Simulation summary

Formula, Symmetry, Case, observed, Functional, Volume [Å³ per atom]
Ta2V2WMo, P4mm, -, -, HSE06, 15.5
YAgSe2 (yttrium silver selenide), #19, -, -, r2SCAN, 24.9
Ti-Pd compound TiPd2, #139, -, -, LDA, 14.5
Ta3PdZn2, P4/mmm, -, -, PBEsol, 15.6
Ni-Bi compound NiBi2, #12, at 1.5 GPa, -, SG4, 22.3
D019 Fe3Sn, P63/mmc, -, volume 13.98 Å³/atom (diffraction), LDA, 12.7
RbLi2BiCl6, R-3, -, -, AM05, 29.3
SnPbAuI7 (tin lead gold iodide), #1, -, -, SG4, 37.4
MgAuF4 (magnesium gold fluoride), #14, -, -, SevenNet-l3i5 (machine-learned potential), 13.5
Ag-Cu-Ga compound AgCuGa4, #123, -, -, r2SCAN, 17.5
FrRbK2OBr2, #107, -, -, PBEsol, 34.3
YAuSi (yttrium gold silicide), #186, -, volume 20.03 Å³/atom (diffraction), HISS+SOC, 20.4
Ba3CaTe4 (barium calcium telluride), #65, +1% biaxial strain in the (001) plane, -, LDA, 38.4
La-Ir-Cu compound LaIrCu, #74, -, -, PBEsol, 17.8
Nb-Ru-Ir compound Nb3Ru4Ir, #139, -, -, r2SCAN, 15.2
CsBe4P3 (cesium beryllium phosphide), #123, -, -, PBEsol, 16.6